Calculated properties

Q: What does PBEsol give for SiO2 (space group Pnma, No. 62)?
A: The theoretical smallest direct gap is 5.877 eV.
As measured, SiO2 (P42/mnm) has an optical gap of 8.75 eV (single crystal, 290 K, optical absorption threshold).

Task: estimate the revTPSS result for CaOF (space group C2/m, No. 12).
Answer: theoretical smallest direct gap 4.266 eV